DFT results

Crystal	Symmetry	System	Method	Remark	Result	expt.
monoclinic ThRb$_{2}$Cs$_{3}$P$_{3}$	C2/m	-	HSE06	-	calculated smallest direct gap 1.69 eV	-
AuGe2Te3	P-3m1	-	r2SCAN	-	density 7.95 g/cm³; cohesive energy per atom 2.99 eV atom⁻¹; density of states at the Fermi level 0.345 per eV per atom	-
cubic thallium cadmium fluoride	Pm$\bar{3}$m	-	r2SCAN	-	V/N 17.1 A^3/atom	-
rhombohedral sodium bismuth titanate	R32	-	HSE06	-	calculated bandgap energy 3.11 eV	Na0.5Bi0.5TiO3 (alloy, R3c): optical gap 3.03 eV (ceramic, UV-visible)
trigonal AlBe$_{2}$B$_{2}$	P$\bar{3}$m1	-	r2SCAN	-	V/N 9.4 A^3/atom	-
Na4ZnPCl3	P63/mmc	-	r2SCAN	-	density 2.53 g/cm³; E$_{compound}$ − E$_{competing}$ phases 4 meV/atom; cohesive energy per atom 3.03 eV atom⁻¹	-
tetragonal Nb$_{2}$TaO$_{3}$	P4/mmm	compare: mixture	RPBE against the same mixture	-	E$_{RPBE}$(compound) − E$_{RPBE}$(competing-phase mixture) -2 meV/atom	-
orthorhombic SnBeF$_{4}$	C222$_{1}$	-	r2SCAN	-	V/N 14.8 A^3/atom	-
KNaAl2Si2O8	P1	-	a learned potential, harmonic, on a structure that the potential relaxed and DFT didn't	-	lowest Γ-point optical phonon frequency from a machine-learned potential (negative if imaginary) 50 1/cm; MLIP highest zone-center phonon frequency without the non-analytical correction 1095 1/cm; lowest vibrational wavenumber among modes that double the unit cell (machine-learned force field, negative when imaginary) 32 1/cm; largest imaginary phonon frequency from a machine-learning potential (given as negative, 0 if none) 0 1/cm; phonon ω$_{max}$ (MLIP) 1124 1/cm; average phonon frequency from a machine-learning interatomic potential 471 1/cm	-
tetragonal Ni$_{2}$ZrSi$_{2}$	I4/mmm	-	r2SCAN	-	RMS Fermi velocity v$_{F}$,rms 5.42 10⁵ m/s	-
rhombohedral ZnMgPb$_{3}$Te$_{5}$	R3m	-	r2SCAN	-	formation energy from the elements -0.59 eV atom⁻¹	-
tetragonal Sc$_{2}$Cu$_{2}$Ba$_{3}$O$_{5}$S$_{2}$	I4/mmm	-	r2SCAN	without LO-TO splitting	top zone-centre optical mode 716 1/cm	-
orthorhombic Co$_{2}$VB	Pnma	-	r2SCAN	-	density 7.80 g/cm³; cohesive energy per atom 5.39 eV atom⁻¹; density of states at the Fermi level 0.672 per eV per atom	-
orthorhombic Cs$_{2}$TeS$_{2}$	Cmc2$_{1}$	-	HSE06	-	calculated bandgap energy 2.10 eV	-
rhombohedral germanium selenide	-	-	derived from perturbation theory for the dielectric response (r²SCAN)	-	highest principal index of refraction 5.07; mean Born dynamical charge on Ge 3.98 e	-
BiPO4	C2/c	-	r²SCAN+rVV10	-	V/N 11.7 A^3/atom	BiPO4 (P21/m): volume 13.44 Å³/atom (diffraction)
tetragonal SnPt$_{5}$Ge	P4/mmm	-	PBEsol with the coupling to phonons	-	electronic specific heat coefficient γ 2.44 mJ/(mol K²)	-
ZnBe2S3	Imm2	temperature: 300, bands: hse06, carriers: holes, doping: 19	r²SCAN's bands fitted to HSE06's (with spin-orbit coupling)	-	E$_{g}$ used (HSE06+SOC) 3.98 eV	-
hexagonal indium monotelluride	P6$_{3}$/mmc	-	r²SCAN+rVV10	-	formation energy from the elements -0.38 eV atom⁻¹	InTe (I4/mcm): formation enthalpy -17.2 kcal/mol (298 K)
HCl	P213	-	r²SCAN+rVV10	-	formation energy from the elements -0.62 eV atom⁻¹	-
trigonal AsTeI	P3m1	-	rev-vdW-DF2	-	calculated bandgap energy 0.93 eV	-
rhombohedral Mn$_{2}$SeS	R$\bar{3}$m	-	r2SCAN	-	density 4.95 g/cm³; E$_{compound}$ − E$_{competing}$ phases 50 meV/atom; cohesive energy per atom 3.96 eV atom⁻¹	-
Zr5GaSn3	P63/mcm	-	PBEsol, Reuss's bound at 300 K	-	Reuss lower bound on the bulk modulus at T = 300 K from GGA-PBEsol 114.7 GPa	-
hexagonal Be$_{5}$CuPt	P$\bar{6}$m2	-	r2SCAN	-	density 7.54 g/cm³; cohesive energy per atom 4.32 eV atom⁻¹; density of states at the Fermi level 0.11 per eV per atom	-